DFT results

cubic Ti₃WN₄ in Pm3̄m | r2SCAN+DMFT at 600 K, paramagnetic | m*/m_band (DMFT): 1.11 | Sommerfeld coefficient γ per formula unit from DMFT: 10.1 mJ/(mol K²) | DMFT instantaneous local magnetic moment: 1.419 μ_B | long-lived local magnetic moment (DMFT): 0.05 μ_B | band gap of the paramagnetic state from DMFT: 0.0 eV
HfTi3N4 in Cmmm | PBEsol+DMFT at 600 K, paramagnetic | m*/m_band (DMFT): 1.21 | Sommerfeld coefficient γ per formula unit from DMFT: 9.5 mJ/(mol K²) | DMFT instantaneous local magnetic moment: 1.447 μ_B | long-lived local magnetic moment (DMFT): 0.12 μ_B | band gap of the paramagnetic state from DMFT: 0.0 eV
TiMoN2 in Pmmn | r2SCAN+DMFT at 600 K, paramagnetic | m*/m_band (DMFT): 1.11 | DMFT instantaneous local magnetic moment: 1.621 μ_B | band gap of the paramagnetic state from DMFT: 0.0 eV
orthorhombic CuNi₃O₆ in Cmmm, double counting: following, bands: pbesol, kelvin: 600 | PBEsol+DMFT at 600 K with no U on the anions, paramagnetic (remark: with its metals' d counts shifted unequally) | m*/m_band (DMFT): 1.10 | Sommerfeld coefficient γ per formula unit from DMFT: 7.3 mJ/(mol K²)
α-Sr₂VO₄ | PBEsol+DMFT at 600 K, paramagnetic | m*/m_band (DMFT): 2.16 | Sommerfeld coefficient γ per formula unit from DMFT: 33.3 mJ/(mol K²) | maximum root-mean-square z component of the instantaneous local moment in DMFT: 1.58 μ_B | largest dynamically screened local magnetic moment along a single axis in the paramagnetic phase (DMFT): 0.69 μ_B | DMFT band gap in the paramagnetic phase: 0.0 eV [measured: Sr2VO4 (I4/mmm): band gap = 0.2 eV (film, optical conductivity)]
tetragonal Sr₃Ni₂O₆ in I4/mmm | PBEsol+DMFT at 600 K, paramagnetic | m*/m_band (DMFT): 3.05 | Sommerfeld coefficient γ per formula unit from DMFT: 72.4 mJ/(mol K²) | maximum root-mean-square z component of the instantaneous local moment in DMFT: 1.43 μ_B | largest dynamically screened local magnetic moment along a single axis in the paramagnetic phase (DMFT): 0.89 μ_B | DMFT band gap in the paramagnetic phase: 0.0 eV
monoclinic BiNb₂O₆ in C2/m | PBEsol+DMFT at 600 K, paramagnetic | m*/m_band (DMFT): 1.45 | Sommerfeld coefficient γ per formula unit from DMFT: 15.9 mJ/(mol K²) | maximum root-mean-square z component of the instantaneous local moment in DMFT: 1.41 μ_B | largest dynamically screened local magnetic moment along a single axis in the paramagnetic phase (DMFT): 0.30 μ_B | band gap of the paramagnetic state from DMFT: 0.0 eV